Ba2Zn3CdO6 [C2, No. 5] | DFT-r2SCAN | mean atomic volume: 14.0 Å^3/atom
niobium disilicide (NbSi2) [Cmcm, No. 63] | DFT (LDA) | density of electronic states g(E) within roughly 0.2 eV on either side of the Fermi level: 0.418 states/eV per atom
CaLaZn [I4mm, No. 107] | DFT-PBEsol | Debye temperature from elastic constants: 229.3 K
BWO (Bi2WO6) [Aea2, No. 41], -2.25% uniaxial strain along [010] | DFT-PBEsol (remark: without LO-TO splitting) | ω_max(Γ): 968 1/cm; vs measured: unstrained Bi2WO6 (orthorhombic Aurivillius, Pca21): highest zone-centre phonon = 816 cm⁻¹ (powder, 300 K, Raman)
LaCuO3 [R-3c, No. 167], -0.5% biaxial strain in the (10-10) plane | AM05+U | density of electronic states g(E) within roughly 0.2 eV on either side of the Fermi level: 0.302 states/eV per atom
Ga3AlPN3 [Pm, No. 6], -1.6% uniaxial strain along [100] | DFT-HSE06 | mean atomic volume: 13.0 Å^3/atom
Ba2AuCu [R3m, No. 160], +2.4% uniaxial strain along [1-100] | DFT-HSE06 | density of electronic states g(E) within roughly 0.2 eV on either side of the Fermi level: 0.499 states/eV per atom | mean magnitude of the group velocity on the Fermi surface: 3.994 10⁵ m/s | ΔE vs. the undeformed cell: 2.380 meV/atom | axial stress under uniaxial loading (tensile positive): 0.825 GPa
Mg2CdZnTe4 [R3m, No. 160] | DFT-r2SCAN | mean atomic volume: 26.1 Å^3/atom